| Formula | Space group | Case | Theory | Remark | Result | experimental value |
|---|---|---|---|---|---|---|
| CsCl-type iron monoaluminide(110) | - | 10.1 Å film | LDA (VWN) | - | theoretical band gap 0.00 eV | bulk FeAl (Pm-3m): band gap = 0 eV (metallic, no gap) |
| Sn2S3Se | Imm2 | - | DFT-PBEsol | - | volume 23.9 Å³/atom | - |
| BaCuO₂ (barium cuprate) | #63 | N_O (6-fold site), 25% N | PBEsol+D3(BJ) | - | density of states within about 0.4 eV of the Fermi level 0.459 states/eV per atom | - |
| LiSbBr₄ | #166 | neutral V_Br (next to 3 Li), 24-atom cell, from the pure elements | PBE+D3(BJ) | - | defect formation energy -2.23 eV | - |
| 1T-TiSe2 | P-3m1 | sheet, 5 layers | PBE+rVV10L | - | theoretical band gap 0.00 eV | TiSe2 (normal phase, 2 trilayers, P-3m1): band gap = 0.05 eV (few layers, film, 2 layers, 300 K, ARPES lineshape fitting) |
| PbCd4S5 | C2/m | (010) surface, 3.9 Å film | DFT-r2SCAN | - | electron affinity 3.57 eV | - |
| AlIn₃P₂O₁₀ | #1 | - | DFT-PBEsol | doubtful | hole mass (harmonic mean over directions) 2.739 m_e | - |
| ordered Cd₀.₅Hg₀.₅S | - | film, in (11-20) orientation,, about 8 Å thick, with Se for the outermost S | DFT-HSE06 | - | electron affinity 4.09 eV | - |